According to SevenNet-0 (machine-learned potential), Mn₆Te₅S [R32] (remark: not the ground state) has an atomic volume of 22 Å3/atom. According to WC, KTaO₃ (KTO) [Pm-3m] (+2% isotropic strain within the (110) plane) has an atomic volume of 13 Å3/atom. Experiment gives unstrained KTaO3 (Pm-3m) a volume of 12.69 Å³/atom (298 K, diffraction). According to PET-OMat-S (machine-learned potential), Cr2GaC MAX phase [P63/mmc] (+1% uniaxial strain along [0001]) has an atomic volume of 11 Å3/atom. At the rev-vdW-DF2 level, TiSnPtTe₆ [Cm] (-2.4% isotropic strain within the (010) plane) shows an atomic volume of 27 Å3/atom. At the PBEsol level, Y₂C₃N₆ [C2/m] shows an atomic volume of 12 Å3/atom. At the HSE06 level, Pt₆Te₅S [R32] shows an atomic volume of 21 Å3/atom. According to PBEsol, Cd2SSe [P4/mmm] has an atomic volume of 21 Å3/atom. According to r2SCAN, SiSe₂ (silicon diselenide) [Fd-3m] has an atomic volume of 49 Å3/atom. Experiment gives SiSe2 (Ibam) a volume of 28.28 Å³/atom (diffraction).